DFT results

Formula  Symmetry  Method  Remark  Bulk modulus B [GPa]  experiment
orthorhombic Re2P  Pnma  PBEsol, Reuss's bound at 300 K, on the crystal relaxed again in that  -  312  bulk modulus = 304 GPa (powder)
barium-I  -  optB88-vdW  -  10  bulk modulus = 10 GPa
chalcopyrite zinc germanium phosphide  -  PET-OMAD, Reuss's bound at 300 K, on a structure that the potential relaxed and DFT didn't  -  78  bulk modulus = 79 GPa (energy-dispersive x-ray diffraction in a diamond anvil cell)
AlB2-type zirconium diboride  -  r2SCAN+D4  -  247  bulk modulus = 218 GPa
zircon-type holmium phosphate  -  LDA  -  173  bulk modulus = 152 GPa (zircon, single crystal, 300 K, high-pressure single-crystal XRD)
sylvanite AgAuTe4  -  revPBE, Reuss's bound, as under hydrostatic pressure  -  17  bulk modulus = 41.1 GPa (low-pressure monoclinic P2/c, single crystal, 300 K, high-pressure XRD)
Cr2GaC  P63/mmc  optB86b-vdW  -  178  bulk modulus = 188 GPa (MAX phase)
PbBi2S4  Pnma  BLYP, Reuss's bound, as under hydrostatic pressure  it relaxed far from the starting structure  18  bulk modulus = 43.9 GPa (galenobismutite, single crystal, single-crystal X-ray diffraction)